Calculated properties

Compound, Space group, System, Theory, Remark, Result, experiment
CoNiPI, P3m1, -, DFT (LDA), doubtful, N(E) within ~0.2 eV of E_F 0.665 states/eV per atom, -
hexagonal WN, "P6_3/mmc, #194", -, DFT-PBE, -, N(E) within ~0.2 eV of E_F 0.316 states/eV per atom; ΔE relative to P63mc -1.68 meV/atom, -
InGaPAs, Pmm2, +2.4% uniaxial strain along [010], DFT-PBE, -, length of lattice vector a 4.109 Å; lattice parameter b 4.237 Å; cell length c 5.819 Å; mass density 4.760 g cm⁻³; mean NN distance 2.496 Å; shortest As–X distance (X in the first shell) 2.520 Å, -
InGaAlP3, Cm, -, DFT-PBEsol, -, average volume per atom 21.8 Å³/atom, -
monoclinic CuGaCl4, "P2/m, #10", -, r²SCAN+D3(BJ), doubtful: it includes the strain energy of another functional's geometry, formation energy from the elements -1.04 eV per atom, -
trigonal CdMgSSe, "P3m1, #156", +1.5% (0001) biaxial strain, DFT-PBE, without LO-TO splitting, maximum zone-center phonon frequency (no LO-TO splitting) 315 cm^-1, -
monoclinic Ga2Al4As3Sb3, "Cm, #8", -0.75% (100) biaxial strain, PET-OMAD-S (machine-learned potential), -, energy relative to the unstrained structure 0.764 meV/atom; avg. in-plane stress (+ = tension) -0.636 GPa, -
TiTaAl6, Cmmm, -3% biaxial strain in the (010) plane, DFT-r2SCAN, -, N(E) within ~0.2 eV of E_F 0.237 states/eV per atom; energy relative to the unstrained structure 30.87 meV/atom; avg. in-plane stress (+ = tension) -11.14 GPa, -
cubic perovskite SrZrO3, -, +3% (111) biaxial strain, GW (G0W0@PBE), -, computed min. direct gap 4.758 eV, -
monoclinic Tl3AsSe2S, "Cm, #8", +0.8% uniaxial strain parallel to [001], DFT-PBE, -, minimum optical phonon frequency ω_min at the Γ point (imaginary modes negative) 23.59 cm^-1, -
orthorhombic BaHfGe2O7, "Imma, #74", -, DFT-PBEsol, -, length of lattice vector a 6.797 Å; lattice parameter b 7.233 Å; cell length c 10.45 Å; mass density 7.411 g cm⁻³; mean NN distance 1.981 Å, -
trigonal Li2TaOF5, "P3_1, #144", -, SevenNet-l3i5+D3(BJ) (machine-learned potential), -, average volume per atom 11.0 Å³/atom, -
rhombohedral Cu2SnWO6, "R-3, #148", -, PET-MAD-S 1.6 (machine-learned potential), -, elastic tensor component C44 94.52 GPa; Voigt-Reuss-Hill Poisson ratio ν_VRH 0.321; longitudinal wave velocity of the polycrystalline aggregate 6.225 km s⁻¹; transverse wave speed c_T in a polycrystalline solid 3.198 km s⁻¹; Debye temperature (elastic) 480.2 K, -
tetragonal NaMnBi, "P4/nmm, #129", "(110) biaxial strain, ε_∥ = +1.5%, ε_⊥ = 0", DFT-r2SCAN, -, magnetization M 0.00 Bohr magnetons per atom, -
tetragonal GeSiS4, "I-4, #82", +1% (001) biaxial strain, DFT-PBEsol, doubtful, direction-averaged hole mass m_h (harmonic mean) 1.113 m_0, -
L12 Cu3Ag, Pm-3m, -2% biaxial strain in the (001) plane, AM05, -, minimum optical phonon frequency ω_min at the Γ point (imaginary modes negative) 143.2 cm^-1, -
tetragonal V2N, "I4_1/amd, #141", -, PW91, -, N(E) within ~0.2 eV of E_F 0.881 states/eV per atom, -
hexagonal Cr3Ge2, "P-6m2, #187", -, DFT (LDA), -, minimum optical phonon frequency ω_min at the Γ point (imaginary modes negative) 107.3 cm^-1, -
orthorhombic BrF3, "Cmc2_1, #36", +1% uniaxial strain parallel to [001], PET-OMat-S+D3(BJ) (machine-learned potential), doubtful: it relaxed to a cell whose proportions differ from the given one's by over 8%, average volume per atom 16.6 Å³/atom, unstrained BrF3 (Cmc21): volume = 16.07 Å³/atom (diffraction)
triclinic La3Co5ZrO14, "P1, #1", -, PBE+U, -, length of lattice vector a 5.220 Å; lattice parameter b 8.243 Å; cell length c 8.250 Å, -
monoclinic ScInN2, "C2/m, #12", +3% (001) biaxial strain, DFT-PBEsol, -, m_e* 0.15 m_0, -
hexagonal LiPd, "P-6m2, #187", +3% (10-10) biaxial strain, DFT-r2SCAN, -, minimum optical phonon frequency ω_min at the Γ point (imaginary modes negative) 150.2 cm^-1, -
CaCl2-type CaBr2, -, +2.4% (100) biaxial strain, DFT-r2SCAN, -, average volume per atom 33.7 Å³/atom, unstrained CaBr2 (Pnnm): volume = 32.74 Å³/atom (diffraction)
Zr2CoCu, Pm, "+1.5% uniaxial strain along [001], other dimensions held", DFT-PBE, -, N(E) within ~0.2 eV of E_F 0.890 states/eV per atom; mean carrier speed at the Fermi energy 2.270 10⁵ m/s, -
chalcopyrite CuGaS2, -, -, TASK, -, computed electronic band gap 1.88 eV, band gap = 2.43 eV (chalcopyrite)
hexagonal Sn3N4, "P6_3/m, #176", pressure: 20 GPa, DFT-PBEsol, -, average volume per atom 14.5 Å³/atom, -
Pb6S3Se2Te, P2/m, -2% uniaxial strain along [100], DFT-PBEsol, -, energy relative to the unstrained structure 1.983 meV/atom; tension-positive uniaxial stress -1.105 GPa, -
cubic SrSnO3, "Pm-3m, #221", -, DFT-PBE, without LO-TO splitting, maximum zone-center phonon frequency (no LO-TO splitting) 626 cm^-1, -
B2PN, -, "2D sheet, ε = +1.6% along the shortest lattice translation, zero transverse strain", DFT-PBEsol, -, direction-averaged hole mass m_h (harmonic mean) 0.312 m_0; energy relative to the unstrained structure 4.931 meV/atom; uniaxial membrane stress (negative in compression) 2.763 N/m, -
tetragonal GeSi4C5, "I-4m2, #119", in the SnSi4C5 lattice, GFN1-xTB (tight binding), -, direction-averaged hole mass m_h (harmonic mean) 0.689 m_0, -
Nb5CN4, R-3m, -, DFT-PBEsol, -, N(E) within ~0.2 eV of E_F 0.430 states/eV per atom, -
trigonal YCd2Si2, "P-3m1, #164", -, DFT-PBE, doubtful: it includes the strain energy of another functional's geometry, formation energy from the elements -0.17 eV per atom, -